[DFT-PBEsol] GaVC2 (Cm, No. 8), (001) in-plane biaxial strain of +1.5%: volume per atom = 12.0 Å^3/atom
[DFT-PBE] HfAl (P-6m2, No. 187): volume per atom = 19.6 Å^3/atom
[MEAM (force field)] FeCoNi (P3m1, No. 156): arithmetic mean of the Voigt and Reuss shear moduli = 76.30 GPa, polycrystalline Young's modulus (Hill) = 203.1 GPa, elastic stiffness coefficient c11 = 315.5 GPa, elastic stiffness coefficient c12 = 144.7 GPa, elastic stiffness coefficient c13 = 135.1 GPa, elastic stiffness coefficient c33 = 339.4 GPa; vs experiment: FeCoNi (Fm-3m): Young's modulus = 162 GPa (polycrystal); FeCoNi (fcc, Fm-3m): shear modulus = 62.1 GPa
[DFT-PBE] CaZn5O6 (P31m, No. 157): harmonic average of the effective mass of holes over crystal directions = 0.725 m_0
[DFT-PBEsol] Na2VOsO6 (R-3m), on the lattice of Na2NbOsO6: density of states within about 0.2 eV of the Fermi energy = 0.361 states/eV per atom
[DFT-PBEsol] sodium disulfide (Fm-3m, No. 225), 6 GPa (remark: doubtful: it includes the strain energy of another functional's geometry): ΔH relative to P63/mmc = 573.2 meV/atom
[PET-OMAD-S (machine-learned potential)] SnP5, sheet: E_form = 0.48 eV atom⁻¹
[DFT-PBEsol] FeRu (P4/nmm, No. 129): E_form = 0.11 eV atom⁻¹
[MACE-MPA-0 (machine-learned potential)] silver gallium oxide (I-42d, No. 122): volume per atom = 14.2 Å^3/atom; vs experiment: AgGaO2 (Pna21): volume = 13.59 Å³/atom (293 K, diffraction)
[GFN1-xTB (tight binding)] HfTi3O8 (P2/m, No. 10), (001) in-plane biaxial strain of -1%: volume per atom = 9.7 Å^3/atom
[MACE-MPA-0 (machine-learned potential)] MgMn6Sn6 (P6/mmm, No. 191): volume per atom = 18.2 Å^3/atom
[DFT-PBE] NbVN2 (P3m1), +1% biaxial strain in the (0001) plane: a = 2.892 Å, c-axis lattice parameter = 11.04 Å, crystallographic density Dx = 7.133 g/cm3, mean nearest-neighbour distance = 2.147 Å, minimum first-shell coordination distance d_min of Nb = 2.198 Å, longest Nb bond length in the first coordination shell = 2.245 Å
[rev-vdW-DF2] tin (Fmmm, No. 69): density of states within about 0.4 eV of the Fermi energy = 0.548 states/eV per atom
[PET-OMat-S (machine-learned potential)] Si3As4 (P-43m, No. 215): isotropic aggregate VP = 5.133 km s⁻¹, S-wave velocity of the polycrystalline material = 3.117 km s⁻¹, Debye temperature derived from elastic moduli = 365.4 K
[DFT-r2SCAN] KZnFeF6 (Imma, No. 74): largest local magnetic moment (spin contribution) = 4.270 μB
[LAK] NbNiSi (F-43m, No. 216): E_form = -0.30 eV atom⁻¹
[MACE-MPA-0 (machine-learned potential)] HfZrGe2O8 (I-4, No. 82): volume per atom = 10.7 Å^3/atom
[PBE+D3(BJ)] GaAlO3 (R3m, No. 160): a = 3.018 Å, c-axis lattice parameter = 19.73 Å, crystallographic density Dx = 4.631 g/cm3, mean nearest-neighbour distance = 1.858 Å
[DFT-PBEsol] LuAlNb2O8 (Cm): calculated Eg = 3.12 eV
[DFT-PBE] bcc vanadium: volume per atom = 13.5 Å^3/atom; vs experiment: volume = 13.82 Å³/atom (diffraction)
[DFT-PBE] PbSi3C2Ge2 (Cmm2, No. 35), uniaxial [001] strain of -3%: volume per atom = 17.1 Å^3/atom
[DFT-PBEsol] MoNi2Al (Fm-3m, No. 225) (remark: without LO-TO splitting): highest-frequency Γ mode without LO–TO splitting = 310 cm⁻¹
[DFT (LDA)] PbTiBr6, two-dimensional (2D) nanosheet, uniaxial Δa/a0 = +3.2%, with a the shortest lattice vector (remark: doubtful): CBM effective mass = 2.16 m_0
[DFT-PBE] CuPt-ordered InGaSb2: energy difference ΔE with respect to the P3m1 phase = -11.78 meV/atom